First-principles data

PBE predicts that In5P3As2 (I-4m2) has a volume per atom of 27.6 Å³/atom.
rev-vdW-DF2 gives rhombohedral NiSb₂Te₄ (R3̄m, no. 166) a volume per atom of 27.6 Å³/atom.
GFN1-xTB (tight binding) predicts that monoclinic Ga₆P₂As₃Sb (Cm, no. 8) has a volume per atom of 24.2 Å³/atom.
PBE+D3(BJ) predicts that β-indium monoselenide has a volume per atom of 29.2 Å³/atom.
PBEsol predicts that rhombohedral GdFe₃ (R3̄m, no. 166) has a volume per atom of 14.2 Å³/atom. Experimentally, it has a volume of 15.70 Å³/atom (diffraction).
PBEsol predicts that monoclinic GeSi₂O₆ (C2, no. 5) has a volume per atom of 13.1 Å³/atom.
PBEsol predicts that tetragonal ordered Sn₀.₅Si₀.₅C (P4̄m2, no. 115) has a volume per atom of 12.9 Å³/atom.
LDA predicts that monoclinic CdZn₅S₃Se₃ (Cm, no. 8) has a volume per atom of 21.0 Å³/atom.
PBEsol predicts that cubic holmium bismuthide (Fm3̄m, no. 225) has a volume per atom of 31.0 Å³/atom. In the lab, HoBi (Fm-3m) shows a volume of 30.20 Å³/atom (diffraction).
PBEsol gives monoclinic Sc₂GaAl₃N₆ (C2/m, no. 12) a volume per atom of 9.5 Å³/atom.
PBE gives monoclinic ordered Al₀.₅In₀.₅P₀.₅Sb₀.₅ (Cm, no. 8) a volume per atom of 28.0 Å³/atom.
SevenNet-0 (machine-learned potential) gives SrSbBr (Fdd2) a volume per atom of 36.2 Å³/atom.
PBEsol predicts that Ta4Nb2CN2 (P1) has a volume per atom of 13.3 Å³/atom.
r2SCAN gives rhombohedral NaTaN₂ (R3̄m, no. 166) a volume per atom of 11.9 Å³/atom.
r2SCAN+rVV10 predicts that Pb3MgNb2O9 (P-3m1) has a volume per atom of 13.0 Å³/atom.
PET-OMat-S (machine-learned potential) gives monoclinic CsGeBrCl₂ (Cm, no. 8) a volume per atom of 35.8 Å³/atom.
PET-OMat-S (machine-learned potential) predicts that triclinic ordered Mo₀.₇₅W₀.₂₅O₃ (P1, no. 1) has a volume per atom of 14.0 Å³/atom.
PBEsol gives cubic CrRu₂Si (Fm3̄m, no. 225) (remark: not the ground state) a volume per atom of 12.5 Å³/atom.
PET-OMat-S (machine-learned potential) predicts that orthorhombic K₂AgTaS₄ (Fddd, no. 70) has a volume per atom of 29.2 Å³/atom. In the lab, it shows a volume of 27.69 Å³/atom (diffraction).
PBE gives Pb4HfZrSn2O12 (Amm2) a volume per atom of 14.5 Å³/atom.
MACE-MPA-0 (machine-learned potential) predicts that monoclinic CoPtNiAl₃ (C2/m, no. 12) has a volume per atom of 12.8 Å³/atom.
LDA predicts that trigonal lanthanum yttrium oxide (P3̄m1, no. 164) has a volume per atom of 14.2 Å³/atom.
LDA predicts that malayaite (CaSnSiO₅) has a volume per atom of 11.8 Å³/atom. When it is measured, the volume is 12.17 Å³/atom (diffraction).
rVV10 gives r-boron nitride a volume per atom of 9.1 Å³/atom. In experiments on BN (F-43m), the volume is 5.91 Å³/atom (diffraction).